First-principles data

Sr2CaCl6 (space group Immm) by r2SCAN+D3(BJ) → average volume per atom 26.9 Å³/atom
ordered Cd0.75Hg0.25Se0.25S0.75 (space group P1) by hybrid DFT (HSE06) → E − E(Amm2 ordering) 2.224 meV atom⁻¹
C10H6Cl2AuI4N2 (space group P-1) by r2SCAN+D3(BJ) → average volume per atom 17.8 Å³/atom
alpha-GeSe (space group Pnma), -1.5% uniaxial strain along [010] by hybrid DFT (HSE06) → calculated min. direct gap 1.298 eV; vs observed: unstrained GeSe (Pnma): smallest direct gap 1.15 eV (single crystal, room-temperature absorption)
SrInAgSSe2 (space group Cmcm) by DFT (PBEsol) → formation energy per atom -0.89 eV atom⁻¹
Rh2Co (space group C2/m), -1.5% uniaxial strain along [010] by DFT (PBEsol) → distance from Rh to its farthest first-shell neighbor 2.692 Å, average lateral strain 0.423 %
PdCo2PtGe2 (space group P3m1) by PET-OMat-S (machine-learned potential) → average volume per atom 14.0 Å³/atom
MgCdZn4Te6 (space group P3m1) by WC → average volume per atom 30.6 Å³/atom
RbCuAg2Se2 (space group C2/m) by PET-OMat-S (machine-learned potential) (remark: without LO-TO splitting) → highest Γ-point phonon frequency 299 1/cm
Ag2ZnSnOTe3 (space group Cm) by DFT (PBEsol) → formation energy per atom -0.27 eV atom⁻¹
hcp aluminum, +5.4% shear deformation between [0001] and [11-20] by hybrid DFT (HSE06) → calculated energy gap 0.00 eV; vs observed: unstrained Al (Fm-3m): band gap 0 eV (a metal, no gap)
Mg2ScMoO6 (space group C2/m) by MACE-MPA-0 (machine-learned potential) → G_VRH 77.54 GPa, Young's modulus E in the Hill approximation 199.8 GPa, Poisson's ratio (Hill) 0.288, aggregate compressional wave velocity VP 7.963 km/s, S-wave velocity of the polycrystalline material 4.344 km/s, Debye temperature ΘD from the average sound velocity 638.4 K
Fe2AlB2 (space group Cmmm), uniaxial [100] strain of +1.2% by MS-PBEl → average volume per atom 9.2 Å³/atom; vs observed: unstrained Fe2AlB2 (Cmmm): volume 9.28 Å³/atom (diffraction)
Mo2WMn6Si3 (space group C2/m) by DFT (r2SCAN) → a 8.183 Å, lattice constant b 5.683 Å, lattice parameter c 6.400 Å, density ρ 9.192 g/cm3, mean nearest-neighbour distance 2.489 Å, lattice parameter β (conventional cell) 106.6 degrees
MnTe2 (space group P63mc) by MS-B86bl (remark: doubtful: it includes the strain energy of another functional's geometry) → formation energy per atom -0.32 eV atom⁻¹; vs observed: MnTe2 (cubic, Pa-3): formation enthalpy -123.4 kJ/mol (298 K)
Rh5Ni (space group Cmmm) by AM05 → calculated energy gap 0.00 eV
MgMnCu2N (space group P4/mmm) by hybrid DFT (HSE06) (remark: not the ground state) → net magnetic moment μ 0.62 μB per atom
CaNb2O6 (calcium metaniobate) (space group P4/mmm) by DFT (r2SCAN) → average volume per atom 13.4 Å³/atom; vs observed: CaNb2O6 (Pbcn): volume 12.41 Å³/atom (diffraction)
FePt2Mn (space group Pmmm) by PET-OMat-S (machine-learned potential) (remark: not the ground state) → B0 173 GPa
B3P2As (space group Pmm2) by PET-OMat-S (machine-learned potential) → formation energy per atom -0.27 eV atom⁻¹
ordered Hf0.6Ti0.4Se1.4Te0.6 (space group P3m1) by hybrid DFT (HSE06) → N(E) within ~0.4 eV of EF 0.211 states/eV per atom
CsZnCdBO3Cl2 (space group R3), under an applied pressure of 1.5 GPa by DD-r2SCANH → calculated min. direct gap 7.578 eV
Y3TlC (space group Pm-3m), using the Sc3TlC cell parameters by DFT (r2SCAN) → mean nearest-neighbour distance 2.460 Å, mean Y-site bond distance (CN = 2) 2.272 Å
Sc2NO (space group R-3m) by hybrid DFT (HSE06) (remark: doubtful: it includes the strain energy of another functional's geometry) → formation energy per atom -2.66 eV atom⁻¹
Rb2Sc2Bi2Te (space group I4/mmm) by PET-OMat-S (machine-learned potential) → formation energy per atom -0.60 eV atom⁻¹
tetragonal perovskite barium titanate by AM05 → formation energy per atom -3.28 eV atom⁻¹; vs observed: formation enthalpy -1659.8 kJ/mol (298 K)
NaGaTe2 (space group P-4m2), -0.5% (001) biaxial strain by hybrid DFT (HSE06) → a 4.267 Å, lattice parameter c 7.493 Å, density ρ 4.234 g/cm3, mean nearest-neighbour distance 2.746 Å, shortest bond length from Te to its first coordination sphere 2.644 Å, distance from Te to its farthest first-shell neighbor 2.644 Å
MnO (manganese(II) oxide) (space group Cm), under an applied pressure of 4 GPa by hybrid DFT (HSE06) → net magnetic moment μ 0.00 μB per atom
Ti2RuCoSb2 (space group R3m) by SevenNet-0 (machine-learned potential) → formation energy per atom -0.57 eV atom⁻¹
Ti3MoSi4 (space group Pmmm), -1.5% (001) biaxial strain by DFT (r2SCAN) → average volume per atom 14.2 Å³/atom
ScMn2 (space group Fd-3m), using the HoMn2 cell parameters by DFT (PBEsol) (remark: doubtful) → net magnetic moment μ 0.16 μB per atom
Zr4HfVN6 (space group C2/m) by PET-OMat-S (machine-learned potential) → average volume per atom 13.1 Å³/atom